{"compound": "orthorhombic CuSrO2", "system": "at p = 5 GPa", "method": "PBEsol+DMFT", "calculated band gap [eV]": 1.51, "observed": "CuSrO2 (Cmcm) at ambient pressure: band gap 1.42 eV (single crystal, 300 K, polarized absorption)"}
{"compound": "Al3InAs4", "space_group": "Pmmm", "method": "MACE-MPA-0 (machine-learned potential)", "ΔE relative to the I4/mmm configuration [meV/atom]": -12.09}